First-principles data

Na2BeO2 (space group I4/mmm)
functional: SevenNet-l3i5 (machine-learned potential)
C44: 11.86 GPa
Hill-averaged Poisson ratio: 0.294
longitudinal sound speed in the polycrystalline material: 5.951 km/s
polycrystalline shear wave velocity: 3.214 km/s
elastic-constant Debye temperature T_D: 452.5 K

SrMg2As2 (space group P-3m1, No. 164)
functional: PET-OMAD-S (machine-learned potential)
C44: 40.36 GPa
Hill-averaged Poisson ratio: 0.202
longitudinal sound speed in the polycrystalline material: 4.947 km/s
polycrystalline shear wave velocity: 3.024 km/s
elastic-constant Debye temperature T_D: 342.0 K

rhombohedral Sb
functional: DFT-PBEsol
C44: 41.66 GPa
maximum zone-centre phonon frequency ω_max of the modelled cell: 139.7 1/cm
Hill-averaged Poisson ratio: 0.230
longitudinal sound speed in the polycrystalline material: 3.513 km/s
polycrystalline shear wave velocity: 2.080 km/s
elastic-constant Debye temperature T_D: 221.0 K
measured: C44 39.5 GPa (α-As type), Poisson's ratio 0.33 (rhombohedral, polycrystal, derived from measured elastic moduli), longitudinal speed of sound 3.14 km/s (298 K), transverse speed of sound 1.73 km/s (293 K), Debye temperature 211 K (low-temperature value)

ilmenite-type MgSnO3 (space group R-3)
functional: PET-OMAD-S (machine-learned potential)
C44: 70.87 GPa
maximum zone-centre phonon frequency ω_max of the modelled cell: 609.8 1/cm
Hill-averaged Poisson ratio: 0.281
longitudinal sound speed in the polycrystalline material: 6.685 km/s
polycrystalline shear wave velocity: 3.691 km/s
elastic-constant Debye temperature T_D: 544.9 K

ordered Si0.5Sn0.5 (space group P-6m2, No. 187), (0001) biaxial strain, ε = +1.5%
functional: DFT-PBEsol
C44: 27.68 GPa
E_strain: 4.939 meV per atom
average in-plane stress (σ_xx + σ_yy)/2 (tensile > 0): 1.987 GPa
Hill-averaged Poisson ratio: 0.238
longitudinal sound speed in the polycrystalline material: 4.785 km/s
polycrystalline shear wave velocity: 2.807 km/s

rock-salt YS (space group Fm-3m, No. 225)
functional: DFT-PBE
C44: 22.70 GPa
Hill-averaged Poisson ratio: 0.300
longitudinal sound speed in the polycrystalline material: 5.712 km/s
polycrystalline shear wave velocity: 3.051 km/s
elastic-constant Debye temperature T_D: 367.9 K
measured: C44 30 GPa, Poisson's ratio 0.284 (NaCl type, polycrystal), longitudinal speed of sound 5.794 km/s (NaCl type, polycrystal), transverse speed of sound 3.18 km/s (from the elastic constants, on a single crystal), Debye temperature 370 K (from elastic constants, calculated from measured sound velocities, sound velocity)

Na3As (space group P6_3/mmc, No. 194)
functional: DFT-PBEsol
C44: 10.29 GPa
Hill-averaged Poisson ratio: 0.251
longitudinal sound speed in the polycrystalline material: 4.169 km/s
polycrystalline shear wave velocity: 2.405 km/s
elastic-constant Debye temperature T_D: 273.2 K

CaAl2Se4 (space group I-4, No. 82)
functional: PET-OMAD-S (machine-learned potential)
C44: 15.36 GPa
Hill-averaged Poisson ratio: 0.279
longitudinal sound speed in the polycrystalline material: 3.425 km/s
polycrystalline shear wave velocity: 1.896 km/s
elastic-constant Debye temperature T_D: 214.1 K

BaAlSiH (space group P3m1)
functional: DFT-PBEsol
C44: 44.75 GPa
maximum zone-centre phonon frequency ω_max of the modelled cell: 1234 1/cm
Hill-averaged Poisson ratio: 0.193
longitudinal sound speed in the polycrystalline material: 5.242 km/s
polycrystalline shear wave velocity: 3.235 km/s
elastic-constant Debye temperature T_D: 389.4 K

B2 YTl
functional: DFT (LDA)
C44: 40.21 GPa
Hill-averaged Poisson ratio: 0.362

VWN (space group P4/nmm, No. 129)
functional: PET-MAD-S 1.6 (machine-learned potential)
C44: 85.83 GPa
Hill-averaged Poisson ratio: 0.315
longitudinal sound speed in the polycrystalline material: 5.837 km/s
polycrystalline shear wave velocity: 3.036 km/s
elastic-constant Debye temperature T_D: 454.9 K

ordered Ga0.5Al0.5As (space group P-4m2, No. 115), cell parameters taken from GaAlP2
functional: PET-OMat-S (machine-learned potential)
C44: 51.91 GPa
Hill-averaged Poisson ratio: 0.341
longitudinal sound speed in the polycrystalline material: 5.681 km/s
polycrystalline shear wave velocity: 2.789 km/s
elastic-constant Debye temperature T_D: 338.7 K

HfSiC2 (space group P-4m2, No. 115)
functional: vdW-DF-cx
C44: 22.57 GPa
Hill-averaged Poisson ratio: 0.391
longitudinal sound speed in the polycrystalline material: 5.608 km/s
polycrystalline shear wave velocity: 2.371 km/s
elastic-constant Debye temperature T_D: 338.3 K

TiRuPtSi2 (space group I-4m2, No. 119)
functional: PET-OMat-S (machine-learned potential)
C44: 41.54 GPa
Hill-averaged Poisson ratio: 0.343
longitudinal sound speed in the polycrystalline material: 5.554 km/s
polycrystalline shear wave velocity: 2.716 km/s
elastic-constant Debye temperature T_D: 365.4 K

NaInF2 (space group R-3m, No. 166)
functional: SevenNet-l3i5 (machine-learned potential)
C44: 7.43 GPa
Hill-averaged Poisson ratio: 0.325
longitudinal sound speed in the polycrystalline material: 3.223 km/s
polycrystalline shear wave velocity: 1.640 km/s
elastic-constant Debye temperature T_D: 214.3 K

In2PN (space group P-4m2, No. 115)
functional: DFT-PBEsol
C44: 43.38 GPa
Hill-averaged Poisson ratio: 0.330
Vickers hardness (empirical model): 5.325 GPa
longitudinal sound speed in the polycrystalline material: 4.926 km/s
polycrystalline shear wave velocity: 2.483 km/s
elastic-constant Debye temperature T_D: 305.7 K

VNbC2 (space group P-6m2, No. 187)
functional: PET-OMat-S (machine-learned potential)
C44: 122.1 GPa
Hill-averaged Poisson ratio: 0.353

CoCuAl2 (space group Fm-3m, No. 225)
functional: DFT-PBEsol
C44: 120.7 GPa
direction-averaged Drude plasma frequency: 6.231 eV
product of resistivity and electron mean free path, averaged over directions: 7.869 10⁻¹⁶ Ω m²
Hill-averaged Poisson ratio: 0.310
longitudinal sound speed in the polycrystalline material: 6.480 km/s
polycrystalline shear wave velocity: 3.400 km/s

HfWRuC (space group P-6m2)
functional: PET-MAD-S 1.6 (machine-learned potential)
C44: 70.77 GPa
Hill-averaged Poisson ratio: 0.310
longitudinal sound speed in the polycrystalline material: 5.203 km/s
polycrystalline shear wave velocity: 2.728 km/s
elastic-constant Debye temperature T_D: 379.0 K

HfVN2 (space group R3m, No. 160)
functional: PET-OMat-S (machine-learned potential)
C44: 57.53 GPa
Hill-averaged Poisson ratio: 0.315
longitudinal sound speed in the polycrystalline material: 5.754 km/s
polycrystalline shear wave velocity: 2.988 km/s
elastic-constant Debye temperature T_D: 424.7 K

ordered Sc0.25Ga0.25Al0.5N (space group R3m, No. 160)
functional: PET-OMat-S (machine-learned potential)
C44: 114.1 GPa
Hill-averaged Poisson ratio: 0.243
longitudinal sound speed in the polycrystalline material: 9.116 km/s
polycrystalline shear wave velocity: 5.314 km/s
elastic-constant Debye temperature T_D: 827.4 K

rock-salt NbC (space group Fm-3m, No. 225)
functional: DFT-r2SCAN
C44: 177.9 GPa
direction-averaged Drude plasma frequency: 7.676 eV
product of resistivity and electron mean free path, averaged over directions: 7.133 10⁻¹⁶ Ω m²
Hill-averaged Poisson ratio: 0.224
longitudinal sound speed in the polycrystalline material: 8.766 km/s
polycrystalline shear wave velocity: 5.229 km/s
measured: C44 150 GPa (rock salt, single crystal), Poisson's ratio 0.22 (experiment of Brown et al. 1966)

AlCu (space group P4/nmm)
functional: DFT-PBEsol
C44: 85.80 GPa

MoSiC2 (space group P-4m2)
functional: SevenNet-0 (machine-learned potential)
C44: 25.99 GPa
Hill-averaged Poisson ratio: 0.408
longitudinal sound speed in the polycrystalline material: 6.683 km/s
polycrystalline shear wave velocity: 2.631 km/s
elastic-constant Debye temperature T_D: 392.1 K

Al (space group Fm-3m)
functional: DFT (LDA)
C44: 37.59 GPa
Hill-averaged Poisson ratio: 0.322
longitudinal sound speed in the polycrystalline material: 6.774 km/s
polycrystalline shear wave velocity: 3.470 km/s
elastic-constant Debye temperature T_D: 461.2 K
measured: C44 28.3 GPa (at room temperature, on a single crystal), Poisson's ratio 0.33 (fcc), longitudinal speed of sound 6.26 km/s (293 K, isotropic solid), transverse speed of sound 3140 m/s, Debye temperature 398 K (calorimetric, fitted to heat capacity curve)

AgCuTi2 (space group P3m1, No. 156)
functional: EAM (force field)
C44: 32.57 GPa
Hill-averaged Poisson ratio: 0.355
longitudinal sound speed in the polycrystalline material: 4.730 km/s
polycrystalline shear wave velocity: 2.243 km/s
elastic-constant Debye temperature T_D: 294.9 K

ZrHfN2 (space group R-3m)
functional: PET-OMAD-S (machine-learned potential)
C44: 192.1 GPa
Hill-averaged Poisson ratio: 0.263
longitudinal sound speed in the polycrystalline material: 6.443 km/s
polycrystalline shear wave velocity: 3.656 km/s
elastic-constant Debye temperature T_D: 534.9 K

HfZr2C2N (space group P3m1, No. 156)
functional: PET-OMAD-S (machine-learned potential)
C44: 179.5 GPa
Hill-averaged Poisson ratio: 0.219
longitudinal sound speed in the polycrystalline material: 7.003 km/s
polycrystalline shear wave velocity: 4.199 km/s
elastic-constant Debye temperature T_D: 599.7 K

ordered Cd0.5Hg0.5S (space group P3m1, No. 156)
functional: PET-OMAD-S (machine-learned potential)
C44: 12.44 GPa
Hill-averaged Poisson ratio: 0.385
longitudinal sound speed in the polycrystalline material: 3.556 km/s
polycrystalline shear wave velocity: 1.541 km/s
elastic-constant Debye temperature T_D: 177.1 K

B2 NiAl (space group Pm-3m, No. 221)
functional: DFT-PBEsol
C44: 128.3 GPa
Hill-averaged Poisson ratio: 0.302
longitudinal sound speed in the polycrystalline material: 6.785 km/s
polycrystalline shear wave velocity: 3.617 km/s
elastic-constant Debye temperature T_D: 529.5 K
measured: C44 112.1 GPa (B2), Poisson's ratio 0.307

bcc Na
functional: DFT (LDA)
C44: 7.02 GPa
Hill-averaged Poisson ratio: 0.352
measured: C44 4.2 GPa (cubic, single crystal, 298 K, adiabatic), Poisson's ratio 0.32 (polycrystal)

TiSiC2 (space group P-4m2, No. 115)
functional: PET-OMat-S (machine-learned potential)
C44: 29.58 GPa
Hill-averaged Poisson ratio: 0.369
longitudinal sound speed in the polycrystalline material: 8.293 km/s
polycrystalline shear wave velocity: 3.777 km/s
elastic-constant Debye temperature T_D: 554.2 K